Calculated properties

formula & symmetry & system & measured & functional & remark & result \\
\hline
In5Ga3Se8 & P3m1 & +2.4% shear strain between [0001] and [1-100] & - & HSE06@PBE & - & calculated minimum direct band gap 1.012 eV \\
rock-salt ScSb & Fm-3m & - & volume 24.87 Å³/atom (diffraction) & revPBE & - & volume per atom 25.9 Å³/atom \\
Cu₂InAlSe₄ & P3̄m1 & +2.25% uniaxial strain along [11-20], other dimensions held & - & PBE & - & calculated band-gap energy 0.43 eV \\
AgInP₂C₂ & P3̄m1 & at 3 GPa & - & PBEsol & - & calculated band-gap energy 0.00 eV \\
HfSSe & P2/m & - & - & PBEsol & doubtful: it includes the strain energy of another functional's geometry & formation energy -1.47 eV per atom \\
elpasolite cesium silver indium chloride & - & - & highest zone-centre phonon 298 cm⁻¹ (powder, Raman spectroscopy) & PBEsol & without LO-TO splitting & highest optical phonon frequency at Γ 276 cm-1 \\
zinc-blende magnesium selenide & F4̄3m & - & band gap 4.0 eV (zincblende) & PBE & - & calculated minimum direct band gap 2.554 eV \\
cotunnite-type calcium fluoride & - & - & CaF2 (Fm-3m): smallest direct gap 12.1 eV (far-UV reflectance) & LDA & - & calculated minimum direct band gap 7.545 eV \\
HfSi₃O₈ & C2/m & on the lattice of TiSi3O8 & - & PBE0 & - & calculated band-gap energy 6.24 eV \\
HfZr₂NbO₈ & P4̄m2 & - & - & PBEsol & - & volume per atom 10.8 Å³/atom \\
Cd3MgZn2O6 & P31m & +0.5% uniaxial strain along [11-20] & - & r2SCAN+D3(BJ)-ATM & - & calculated band-gap energy 0.77 eV \\
3R-MoSe2 & R3m & +2% biaxial strain in the (0001) plane & - & PBE+D3(BJ) & - & ε_⊥ (normal to the (0001) plane) -1.225 % \\
Sr₂ZrRuO₆ & P4/mmm & - & - & PW91 & not the ground state & calculated band-gap energy 0.00 eV \\
Pd₂Co₃ & I4/mmm & - & - & EAM (force field) & - & minimum optical phonon frequency ω_min at the Γ point (imaginary modes negative) 99.95 cm-1 \\
w-aluminum nitride & - & - & AlN (F-43m): highest zone-centre phonon 646 cm⁻¹ (film, infrared spectroscopic ellipsometry) & vdW-DF-C09 & without LO-TO splitting & highest optical phonon frequency at Γ 708 cm-1 \\
ZrTiNi₂ & Pm & - & - & PBEsol & - & volume per atom 14.8 Å³/atom \\